trigonal Pb<sub>3</sub>P<sub>2</sub>Se<sub>6</sub> (P-3, no. 147); TM; cell volume per atom 28.1 Å³ per atom
rhombohedral AuBa<sub>2</sub>O<sub>2</sub>I (R-3m, no. 166); HSE06 hybrid DFT; cell volume per atom 28.8 Å³ per atom
orthorhombic GaCo<sub>5</sub>B<sub>2</sub> (Immm, no. 71); MACE-MPA-0 (machine-learned potential); cell volume per atom 10.0 Å³ per atom
monoclinic Ag<sub>2</sub>CoY<sub>8</sub> (C2/m, no. 12); PET-OMat-S (machine-learned potential); cell volume per atom 26.8 Å³ per atom
monoclinic GaAl<sub>2</sub>Mn<sub>6</sub>B<sub>6</sub> (C2/m, no. 12); DFT (PBEsol); cell volume per atom 8.9 Å³ per atom
monoclinic PbGeN6Br2 (Pm, no. 6); r2SCAN meta-GGA; cell volume per atom 18.1 Å³ per atom
orthorhombic VMgO<sub>3</sub> (Cmcm, no. 63); r2SCAN meta-GGA; cell volume per atom 13.9 Å³ per atom; vs lab value: VMgO3 (Cmmm): volume = 13.88 Å³/atom (diffraction)
BiIn2SbTe6 (Pm); rev-vdW-DF2; cell volume per atom 32.5 Å³ per atom
orthorhombic ordered Na<sub>0.8</sub>Li<sub>0.2</sub>I (Immm, no. 71); DFT (PBEsol); cell volume per atom 31.4 Å³ per atom
rhombohedral Zn<sub>2</sub>CsBO<sub>3</sub>Cl<sub>2</sub> (R32, no. 155); DFT (PBEsol); cell volume per atom 22.6 Å³ per atom
triclinic niobium(V) oxide (P-1, no. 2); r2SCAN meta-GGA; cell volume per atom 14.0 Å³ per atom; vs lab value: Nb2O5 (C2/c): volume = 11.91 Å³/atom (diffraction)
Ba4PBr5 (Immm); DFT (PBEsol); cell volume per atom 38.5 Å³ per atom
trigonal Ni<sub>2</sub>HfAs<sub>2</sub> (P-3m1, no. 164); MACE-MPA-0 (machine-learned potential); cell volume per atom 16.1 Å³ per atom
PtCu6 (P-1); EAM (force field) (remark: doubtful: it relaxed to a cell whose proportions differ from the given one's by over 8%); cell volume per atom 11.8 Å³ per atom
orthorhombic AlGaAsSb (Pmc2<sub>1</sub>, no. 26); r2SCAN meta-GGA; cell volume per atom 25.9 Å³ per atom
CuZnP2O7 (C2/c); r2SCAN meta-GGA; cell volume per atom 10.8 Å³ per atom
tetragonal NiCaAsN (P4/nmm, no. 129); DFT (PBEsol); cell volume per atom 14.5 Å³ per atom
tetragonal YLa<sub>2</sub>Mg (I-4m2, no. 119); r2SCAN meta-GGA; cell volume per atom 32.6 Å³ per atom
orthorhombic CuAu<sub>2</sub>Ca<sub>2</sub> (Immm, no. 71); MACE-MPA-0 (machine-learned potential); cell volume per atom 22.9 Å³ per atom
CuNiZn2Ge (P2/m); HSEsol; cell volume per atom 13.7 Å³ per atom
Ba2Rh (P-3m1); r2SCAN meta-GGA; cell volume per atom 42.8 Å³ per atom
orthorhombic WSi<sub>3</sub>O<sub>8</sub> (C222, no. 21); r2SCAN meta-GGA; cell volume per atom 9.6 Å³ per atom
monoclinic Mg<sub>2</sub>Fr<sub>4</sub>SeS<sub>3</sub> (Cm, no. 8); MS-PBEl; cell volume per atom 37.8 Å³ per atom
tetragonal ordered Sn<sub>0.125</sub>Ge<sub>0.125</sub>Si<sub>0.75</sub> (P-42m, no. 111); DFT (PBEsol); cell volume per atom 21.9 Å³ per atom
monoclinic Sn<sub>4</sub>Pb<sub>4</sub>S<sub>2</sub>Te<sub>3</sub>Se<sub>3</sub> (P2/m, no. 10); DFT (PBEsol); cell volume per atom 28.5 Å³ per atom
TiTaSi (I4/mmm); r2SCAN meta-GGA; cell volume per atom 16.5 Å³ per atom
TaNi3Pd3Al (Fmm2); PET-OMat-S (machine-learned potential); cell volume per atom 13.6 Å³ per atom
orthorhombic SnNi<sub>2</sub>Y<sub>2</sub> (Immm, no. 71); r2SCAN+rVV10; cell volume per atom 19.6 Å³ per atom
Ba2InTe4 (P21/m); PET-OMat-S (machine-learned potential); cell volume per atom 39.5 Å³ per atom
rhombohedral NiIr<sub>4</sub> (R-3m, no. 166); DFT (PBEsol); cell volume per atom 13.4 Å³ per atom
orthorhombic CdMgBaPAs (Cmc2<sub>1</sub>, no. 36); PET-MAD-S 1.6 (machine-learned potential); cell volume per atom 25.3 Å³ per atom
LaAgGa2In (F222); MACE-MPA-0 (machine-learned potential); cell volume per atom 22.4 Å³ per atom